Q: What does r2SCAN+D3(BJ)-ATM give for cristobalite-type germanium dioxide (P41212) (+3% isotropic strain within the (110) plane)?
A: The cell volume per atom is 14.9 Å3/atom.
In the lab, unstrained GeO2 (P42/mnm) shows a volume of 9.21 Å³/atom (diffraction).

Q: What does DFT (PBEsol) give for wurtzite cadmium selenide (P63mc) (uniaxial strain ε = +1.5% along [11-20])?
A: The cell volume per atom is 28.2 Å3/atom.
Experimentally, unstrained CdSe (P63mc) has a volume of 28.05 Å³/atom (diffraction).

Q: What does r2SCAN meta-GGA give for strontium aluminum tantalate (P4/mmm)?
A: The cell volume per atom is 12.1 Å3/atom.

Task: estimate the DFT-LDA result for B2 cobalt aluminide (Pm-3m).
Answer: cell volume per atom 10.8 Å3/atom

Task: estimate the DFT (PBEsol) result for Ag2Au (I4/mmm).
Answer: cell volume per atom 16.7 Å3/atom

Q: What does r2SCAN meta-GGA give for Hf3Al4B2 (R32)?
A: The cell volume per atom is 15.2 Å3/atom.

Q: What does r2SCAN+D3(BJ)+SOC give for Y3LiCu2 (P4/mmm)?
A: The cell volume per atom is 21.9 Å3/atom.

Task: estimate the r2SCAN meta-GGA result for Li2RhO2F (P-3m1).
Answer: cell volume per atom 9.1 Å3/atom

Task: estimate the vdW-DF3-opt2 result for Cs2Cd2F4BrCl (I4mm).
Answer: cell volume per atom 25.8 Å3/atom

Q: What does DFT-LDA give for cesium tantalate (Pm-3m)?
A: The cell volume per atom is 13.5 Å3/atom.

Task: estimate the r2SCAN meta-GGA result for rutile SnO2 (P42/mnm).
Answer: cell volume per atom 12.1 Å3/atom
In experiments on it, the volume is 11.97 Å³/atom (diffraction).

Task: estimate the r2SCAN meta-GGA result for Zn4SSe2Te (R3m).
Answer: cell volume per atom 23.3 Å3/atom